Benchmark for Ti3O5(OH)2 (C2/m)

Volume. In the lab it is 11.31 Å³/atom (300 K, diffraction). Calculations give 11.47 Å³/atom with PBEsol, 12.53 Å³/atom with BLYP, 12.03 Å³/atom with PBE, 11.68 Å³/atom with optB88-vdW, 11.69 Å³/atom with MS2, 11.55 Å³/atom with revPBE+D3, 12.28 Å³/atom with BEEF-vdW, 10.95 Å³/atom with LDA, 11.72 Å³/atom with HSE06, 11.56 Å³/atom with vdW-DF-cx, 11.62 Å³/atom with r2SCAN, 12.1 Å³/atom with B3LYP, 11.72 Å³/atom with PBE0 and 11.41 Å³/atom with r²SCAN+rVV10.